crystal  symmetry  system  measured  method  remark  result
ordered Sn₀.₅Ge₀.₅  P6₃/mmc, #194  -  -  PET-OMAD-S (machine-learned potential)  -  energy per atom referenced to the R3̄m structure 44.52 meV/atom
ordered Sc₀.₅Ga₀.₅N  P6̄m2, #187  -  -  DFT-PBEsol  -  computed Eg^dir 0.438 eV
zinc monosulfide  P3m1, #156  -  ZnS (16-layer polytype, P63mc): volume = 19.78 Å³/atom (diffraction)  DFT-PBEsol  -  mean atomic volume 19.2 Å³/atom
zinc tin nitride  P3m1, #156  -  -  MACE-MPA-0 (machine-learned potential)  -  wavenumber of the lowest-lying optical phonon at the Brillouin zone centre (negative if imaginary) 79.34 cm^-1
Sn2SSe  -  sheet  -  DFT-PBE  -  ionization energy 4.43 eV
CrN  I4/mmm  -  CrN (orthorhombic, Pnma): ordered moment = 2.4 μB (for Cr)  DFT-PBEsol  -  maximum local spin moment 2.167 μ_B
Ge3N4  P31c  +1% biaxial strain in the (0001) plane  -  DFT-PBEsol  doubtful  hole effective mass mh* harmonically averaged over directions 1.321 m0
zinc-blende AlP  F-43m  -  -  MACE-MPA-0 (machine-learned potential)  -  mean atomic volume 20.7 Å³/atom
In₂NP  P4̄m2, #115  -  -  PET-MAD-S 1.6 (machine-learned potential)  -  ΔHf -0.13 eV/atom
In₉NiCoK  P6̄m2, #187  (101̄0) in-plane biaxial strain of +1.2%  -  DFT-PBE  -  strain energy 1.550 meV/atom; average in-plane stress (σxx + σyy)/2 (tensile > 0) 0.880 GPa
Zr₂SnBaO₆  Pmm2, #25  (010) in-plane biaxial strain of -2.4%  -  HSE06@PBE  -  computed energy band gap 4.08 eV
Pd₂LiSi  Fm3̄m, #225  -  -  DFT-PBEsol  -  mean atomic volume 12.7 Å³/atom